DFT results

compound	symmetry	functional	volume [Å³ per atom]	experimental value
orthorhombic Au1 O2 Pd1	#47	DFT (r2SCAN)	13.8	-
triclinic Ca1 Mn7 O24 Y8	#2	r²SCAN+U	11.5	-
Au2Ti6N5	R-3m	DFT (r2SCAN)	11.3	-
triclinic As16 Ge7 In1 Tl1 Zn7	#1	hybrid DFT (HSE06)	23.5	-
orthorhombic Ag1 Au1 Pd1 Zr1	#31	DFT (r2SCAN)	17.4	-
Zn8Ti12N9	P-1	DFT (r2SCAN)	11.8	-
YbNi2	Fd-3m	DFT (r2SCAN)	14.8	volume = 14.91 Å³/atom (diffraction)
cubic Ag2 Bi2 La2 O22 Sb3 Ta3	#195	DFT (r2SCAN)	13.1	-
tetragonal Ba1 Ge1 La1 Pd4 Si3	#123	DFT (r2SCAN)	20.1	-
cubic Hf3 Pd3 Sb4	#220	DFT (r2SCAN)	20.6	-
triclinic Cl12 Cr2 In3 K1 V1	#1	DFT (r2SCAN)	24.3	-
tetragonal As1 Ge1 Nb1	#129	revTPSS	16.7	-